DFT results

MnP-type PdSn, (100) slab, 12.3 Å thick layer
functional: SCAN
WF: 4.5 eV

Ni3Al4 (space group C2/m, monoclinic), (001) slab, 4.5 Å thick layer
functional: BLYP
WF: 3.7 eV

RuAl2 (space group I4/mmm, tetragonal), (110) slab, 8.9 Å thick layer
functional: DFT-PBE
WF: 4.4 eV

WMoSi4 (space group P4/mmm, tetragonal), (101) slab, 11.9 Å thick layer
functional: DFT-PBE
WF: 5.1 eV

Cu, slab model of the (111) surface, ~10 Å thick, outermost Cu replaced by Ni
functional: DFT-PBE
WF: 4.8 eV

MnAu4 (space group I4/m, tetragonal), (110) slab, 13.7 Å thick layer
functional: DFT-PBEsol
WF: 5.0 eV

Hf, slab model of the (11-20) surface, ~10 Å thick
functional: DFT-PBE
WF: 3.2 eV

HfZrSi2, slab model of the (100) surface, thickness t ≈ 11 Å (ordered-cell indices)
functional: rSCAN
WF: 3.7 eV

rocksalt TiN, (110) slab, 10.3 Å thick layer
functional: DFT-r2SCAN
WF: 3.0 eV
experiment: TiN (Fm-3m): work function = 4.7 eV

6R-TaS2, 2D sheet, 1 monolayer
functional: PBE+D3(BJ)
WF: 5.0 eV
experiment: TaS2 (P63/mmc): work function = 5.6 eV

InAl5 (space group C2/m, monoclinic), (010) slab, 18.2 Å thick layer
functional: DFT (LDA)
WF: 4.2 eV

FePtGa2 (space group P4/mmm), (110) surface, 4.2 Å film
functional: DFT (LDA)
remark: doubtful
WF: 5.0 eV

GeBiSbTe4 (space group R3m, rhombohedral), 2D sheet, 2 monolayers
functional: rev-vdW-DF2
remark: doubtful
WF: 4.5 eV

TiPdSi2 (space group P21/m, monoclinic), (010) slab, 3.5 Å thick layer
functional: DFT-PBEsol
WF: 4.6 eV

HfZrSe2Te2 (space group P2/m, monoclinic), 2D sheet, 1 monolayer
functional: DFT-r2SCAN
WF: 5.0 eV

MnMoO4 (space group P2/c, monoclinic), (001) slab, 4.7 Å thick layer
functional: DFT (LDA)
remark: not the ground state
WF: 5.4 eV

NbGe2 (space group I4/mmm, tetragonal), (001) slab, 8.5 Å thick layer
functional: DFT-r2SCAN
WF: 4.2 eV

Ta2NbC3 (space group P-3m1), (10-10) surface, 10.9 Å film
functional: DFT-PBEsol
WF: 4.3 eV

YScIn2N4 (space group C2/m), (010) surface, 5.0 Å film
functional: DFT-PBE
WF: 3.8 eV

TiMoN (space group I41md, tetragonal), (110) slab, 7.4 Å thick layer
functional: r²SCAN+rVV10
WF: 3.6 eV

VO2(R), (001) slab, 4.3 Å thick layer
functional: RPBE
WF: 4.8 eV
experiment: VO2 (P21/c): work function = 4.81 eV

PtNiCuAl2 (space group P3m1), (11-20) surface, 4.1 Å film
functional: DFT-PBEsol
WF: 4.6 eV

Ge (space group P63/mmc, hexagonal), (10-10) slab, 10.3 Å thick layer
functional: vdW-DF2
remark: doubtful: the cells may differ in a second way, such as a distortion that only some of them made, so their differences needn't come from the stated change
WF: 4.2 eV
experiment: Ge (Fd-3m): work function = 4.4 eV (300 K, undoped)

AuSn2 (space group Pbca, orthorhombic), (100) slab, 3.5 Å thick layer
functional: DFT-r2SCAN
WF: 4.5 eV